First-principles data

According to r²SCAN, CePd2GaSi in P4/nmm, no. 129 has an average volume per atom of 18.4 Å^3/atom.

According to HSE, vanadium(IV) oxide in C2, no. 5 has an average volume per atom of 11.4 Å^3/atom. In experiments on VO2 (P21/c), the volume is 9.79 Å³/atom (diffraction).

At the r²SCAN level, Bi2FeO6 in P321, no. 150 shows an average volume per atom of 13.0 Å^3/atom.

At the r²SCAN level, TiMn6Al5 in Immm shows an average volume per atom of 12.9 Å^3/atom.

At the r2SCAN+rVV10 level, C4H2O3Cl2 in P-1, no. 2 shows an average volume per atom of 12.9 Å^3/atom.

According to r²SCAN, Hf20Si12B in P2/m, no. 10 has an average volume per atom of 17.9 Å^3/atom.

According to r2SCAN+U, Cu2FeO2(BO3) in P2_1/c, no. 14 has an average volume per atom of 9.8 Å^3/atom.

According to r²SCAN, half-Heusler ScPdSb in F-43m, no. 216 has an average volume per atom of 21.3 Å^3/atom.

At the r²SCAN level, ZrTi2C3 in P-3m1, no. 164 shows an average volume per atom of 11.1 Å^3/atom.

According to optB86b-vdW, Sb3Se4 in C2/m has an average volume per atom of 27.8 Å^3/atom.

At the LAK level, NaZnP in P4/nmm shows an average volume per atom of 18.8 Å^3/atom.

According to r²SCAN, barium magnesium tetrafluoride in C2/c, no. 15 has an average volume per atom of 15.6 Å^3/atom. Experimentally, BaMgF4 (Cmc21) has a volume of 14.44 Å³/atom (100 K, diffraction).

According to r²SCAN, Nd2Fe15Al2 in R-3m, no. 166 has an average volume per atom of 14.4 Å^3/atom.

At the r2SCAN+U level, Li2Mn3Si2O8 in P1 shows an average volume per atom of 12.4 Å^3/atom.

According to HSE06+D3, CuCdGaS3 in Cm has an average volume per atom of 20.1 Å^3/atom.

According to r²SCAN, Ta5Mn4Ru in P4/mmm, no. 123 has an average volume per atom of 14.4 Å^3/atom.

According to r2SCAN+rVV10, AgHg2GaSe4 in I-42m, no. 121 has an average volume per atom of 26.7 Å^3/atom.

At the r²SCAN level, CeMgGa in P-62m, no. 189 shows an average volume per atom of 24.8 Å^3/atom. When CeMgGa (P-62m) is measured, the volume is 24.79 Å³/atom (diffraction).

According to r²SCAN, Sc2Ti2O7 in C2/m, no. 12 has an average volume per atom of 13.1 Å^3/atom.

According to r²SCAN, NiIn5 in Pmma, no. 51 has an average volume per atom of 22.2 Å^3/atom.

According to r2SCAN+rVV10, Mg3(BO3)(OH)2F in P2_1/m, no. 11 has an average volume per atom of 8.9 Å^3/atom.

At the r²SCAN level, Ba4Ir2O9 in P-3m1, no. 164 shows an average volume per atom of 15.9 Å^3/atom.

According to r²SCAN, PdIn2 in Fm-3m, no. 225 has an average volume per atom of 21.8 Å^3/atom.

At the HSE level, Ruddlesden-Popper distrontium titanate shows an average volume per atom of 13.5 Å^3/atom. Experimentally, it has a volume of 13.58 Å³/atom (diffraction).

At the r²SCAN level, MnSc2O4 in Fd-3m, no. 227 shows an average volume per atom of 12.3 Å^3/atom.

According to r²SCAN, ScBC in P6_3/mmc, no. 194 has an average volume per atom of 8.9 Å^3/atom.

According to r²SCAN, Mn2Pd3 in Cmmm has an average volume per atom of 14.8 Å^3/atom.

At the r²SCAN level, trirutile-type magnesium bismuthate shows an average volume per atom of 12.7 Å^3/atom.

According to r²SCAN, Zr2Ni3 in Cmcm, no. 63 has an average volume per atom of 15.1 Å^3/atom.

At the r²SCAN level, zinc-blende mercuric selenide in F-43m, no. 216 shows an average volume per atom of 29.6 Å^3/atom. In experiments on HgSe (F-43m), the volume is 27.98 Å³/atom (diffraction).

According to r²SCAN, Ta2GaN in P6_3/mmc, no. 194 has an average volume per atom of 13.6 Å^3/atom.

At the GGA-PBEsol level, Ti6SnBi in Pm-3 shows an average volume per atom of 17.6 Å^3/atom.